CsCaVS4 (space group P21/m) by HSE06 => calculated min. direct gap 2.48 eV, calculated SOC-corrected band gap 2.37 eV
ScTm2Li3Se6 (space group No. 12) by HSE06 (remark: 4f levels left out) => calculated min. direct gap 2.90 eV
C28H26Si2 (space group No. 2) by HSE06 => calculated min. direct gap 1.53 eV, calculated SOC-corrected band gap 1.45 eV
orthorhombic yttrium manganite by HSE06 => calculated min. direct gap 1.92 eV; vs lab value: YMnO3 (P63cm): optical gap = 1.35 eV (powder, absorption edge)
Ni3Ta2Cs3S8 (space group No. 5) by HSE06 => calculated min. direct gap 2.23 eV, calculated SOC-corrected band gap 2.17 eV
Li2YbPuF8 (space group I-4) by HSE06 => calculated min. direct gap 1.36 eV
zinc orthostannate (space group No. 91) by GW (G0W0 from r2SCAN) => calculated min. direct gap 3.70 eV, quasiparticle residue at the top of the valence band 0.77, renormalisation factor Z at the conduction-band minimum 0.84, calculated SOC-corrected band gap 3.70 eV, calculated smallest direct gap including spin–orbit coupling (SOC) 3.70 eV
Ru3Ti2As2 (space group No. 160) by HSE06 => calculated min. direct gap 0.89 eV, calculated SOC-corrected band gap 0.84 eV
V4RhS8 (space group No. 2) by HSE06 => calculated min. direct gap 1.02 eV
Tl2GeIBr3 (space group No. 107) by HSE06 => calculated min. direct gap 1.45 eV, calculated SOC-corrected band gap 1.37 eV, calculated smallest direct gap including spin–orbit coupling (SOC) 1.37 eV
MgTlNaBr4 (space group No. 11) by r2SCAN+rVV10 => calculated min. direct gap 4.52 eV, calculated SOC-corrected band gap 3.92 eV
Pb2WF8 (space group P-1) by HSE06 => calculated min. direct gap 2.25 eV